DFT (PBE) gives ReSTe (P-6m2) (pressurized to 6 GPa) a density of states within about 0.2 eV of the Fermi energy of 0.711 states/eV per atom, a spin polarization ratio near the Fermi energy of 17.00 % and a largest atomic spin magnetic moment of 0.456 μ_B.

HSE06@PBE gives GeN4Si2 (P2_1/m) (uniaxially strained by -1.6% along [010]) a computed minimum vertical band gap of 5.408 eV.

DFT (PBEsol) gives Al3C5Ta3 (P6_3/mmc) (pressurized to 20 GPa) a density of states within about 0.4 eV of the Fermi energy of 0.231 states/eV per atom.

DFT (PBEsol) predicts that InN4Sc2Y (R-3m) (uniaxial ε_[0001] = -3.6%, ε_⊥ = 0) has a lowest optical phonon frequency at Γ (imaginary shown as negative) of 108.7 cm⁻¹, an average high-frequency dielectric constant of 10.13 and an orientationally averaged refractive index in the long-wavelength limit of 3.183.

DFT (PBEsol) gives a 2D form of Cr3Te4 a mean distance to the closest neighbouring atom of 2.715 Å, a vertical height h between the lowest and highest atoms of 9.841 Å, an a of 3.843 Å and an average first-shell bond length around the Te site of 2.761 Å.

MACE-MPA-0 (machine-learned potential) gives Zn2HfSnO6 (R3) (+1% biaxial strain in the (0001) plane) a volume of 12 A^3/atom.

PET-OMat-S (machine-learned potential) gives Cu2NiSn (Cmcm) (+0.5% biaxial strain in the (001) plane) a strain energy E_s of 0.359 meV per atom and an average in-plane stress (tensile positive) of 0.816 GPa.

PET-MAD-S 1.6 (machine-learned potential) gives ilmenite-type magnesium titanium trioxide (pressurized to 5 GPa) (remark: without LO-TO splitting) a highest optical phonon frequency at Γ of 716 cm⁻¹. When MgTiO3 (R-3) at ambient pressure is measured, the highest zone-centre phonon is 714 cm⁻¹ (powder, 293 K, Raman spectroscopy).

HSE06@PBE gives Ca2In2O5 (Ima2) a computed band-gap energy of 2.4 eV.

DFT (PBEsol) gives AgAlTe2 (P-3m1) (+3% biaxial strain in the (0001) plane, other dimensions held) a mean magnitude of the group velocity on the Fermi surface of 3.991 10⁵ m/s, a strain energy E_s of 16.73 meV per atom and an average in-plane stress (tensile positive) of 3.520 GPa.

DFT (LDA) predicts that half-Heusler TaFeSb (F-43m) (+1% biaxial strain in the (001) plane, other dimensions held) has a hole effective mass m_h* harmonically averaged over directions of 0.964 mₑ.

hybrid DFT (HSE06) predicts that Ba3HfO9Ti2 (P4/mmm) (shear strain of +6.75% between the [100] and [001] directions) has a computed band-gap energy of 3.0 eV.